DFT results

* BeTe [F-43m, cubic], -2.25% strain applied along the [110] axis: CAM-B3LYP calculated direct band gap 7.024 eV, total energy per atom referenced to zero strain 4.849 meV/atom, uniaxial stress (tension positive) -2.869 GPa [expt.: unstrained BeTe (zinc blende, F-43m): smallest direct gap 4.1 eV (300 K, optical reflection)]
* ordered Sn0.125Si0.875 [I-42m, tetragonal]: PBE0 calculated direct band gap 1.801 eV
* ordered CdSe0.25Te0.75 [Pm, monoclinic], -1% (001) biaxial strain: vdW-DF3-opt1 calculated direct band gap 0.280 eV
* wurtzite InP, sheared by +3% between the [11-20] and [0001] axes: HLE16 calculated direct band gap 1.203 eV [expt.: InP (wurtzite, P63mc): band gap 1.49 eV (nanostructure, 10 K, transient Rayleigh scattering)]
* Hg2Mg4SeTe5 [P3m1, trigonal], +1.6% uniaxial deformation along [11-20], cell otherwise fixed: HSE06 hybrid DFT calculated direct band gap 0.659 eV
* W2Mo2Te5Se3 [Pm, monoclinic]: M06-SX calculated direct band gap 1.328 eV
* Sr2HfO4 [Pbam, orthorhombic], -3% (001) biaxial strain: DFT (PBEsol) calculated direct band gap 3.353 eV
* TaNiGa [F-43m], -2% biaxial strain in the (001) plane: B1WC calculated direct band gap 0.532 eV, total energy per atom referenced to zero strain 14.40 meV/atom, half-trace of the in-plane stress tensor (compression negative) -7.409 GPa
* Hf3S5Se [R3]: BEEF-vdW calculated direct band gap 1.673 eV [expt.: Hf3S5Se (alloy, P-3m1): band gap 1.73 eV (300 K, optical absorption edge)]
* KYSSe [R3m, rhombohedral]: DD-r2SCANH calculated direct band gap 4.315 eV
* Mg2CdHgZnS5 [Cm]: rMS-RPBEl calculated direct band gap 1.936 eV
* KCuCl2 [I-42d, tetragonal], +1.5% (001) biaxial strain: r2SCAN+D4 calculated direct band gap 1.791 eV